Simulation summary

Q: What does hybrid DFT (HSE06) give for Cr substituting for Cu in H2CuSe2O6 (P21/c) (1 in 4) (remark: not the ground state)?
A: The calculated widest gap near the Fermi level is 2.107 eV, the calculated gap between filled and empty levels is 0.069 eV, the net spin moment of the cell is 5 μB and the largest spin moment on one atom is 2.589 μB.

Task: estimate the hybrid DFT (HSE06) result for a neutral O monovacancy (site 1 of 3) in orthorhombic Sr2Sb2O7 (Imma, No. 74) (44-atom cell).
Answer: calculated widest gap near the Fermi level 1.719 eV and calculated gap between filled and empty levels 1.719 eV
When undoped Sr2Sb2O7 (orthorhombic, Imma) is measured, the band gap is 4.3 eV (powder, UV-vis diffuse reflectance).

Task: estimate the r²SCANh result for orthorhombic Ga6AlP3As4 (Imm2, No. 44).
Answer: calculated widest gap near the Fermi level 2.111 eV and calculated gap between filled and empty levels 2.111 eV

Q: What does BEEF-vdW give for hexagonal Ga2SeS (P-6m2, No. 187)?
A: The calculated widest gap near the Fermi level is 1.161 eV and the calculated gap between filled and empty levels is 1.161 eV.

Task: estimate the hybrid DFT (HSE06) result for a B substitutional on C in monoclinic KC2N2I (C2/m, No. 12) (1 in 8).
Answer: calculated widest gap near the Fermi level 4.622 eV, calculated gap between filled and empty levels 1.012 eV, net spin moment of the cell 1 μB and largest spin moment on one atom 0.348 μB

Q: What does MGGAC give for a neutral S-on-Se antisite (site 3 of 4) in triclinic Ge8S3Se5 (P1, No. 1) (32-atom cell)?
A: The calculated widest gap near the Fermi level is 1.582 eV and the calculated gap between filled and empty levels is 1.582 eV.

Task: estimate the hybrid DFT (HSE06) result for a Sn substitutional on S in 1T-TiS2 (1 in 18).
Answer: calculated widest gap near the Fermi level 0.409 eV and calculated gap between filled and empty levels 0.000 eV
Experiment gives TiS2 (P-3m1) a band gap of 0.3 eV (give or take 0.1, an indirect gap, at an unstated temperature, by angle-resolved photoemission, on a nearly stoichiometric sample).

Q: What does DFT (r2SCAN) give for a C substitutional on N in orthorhombic Na5MoNO4 (Cmcm, No. 63) (1 in 4)?
A: The calculated widest gap near the Fermi level is 1.526 eV and the calculated gap between filled and empty levels is 0.392 eV.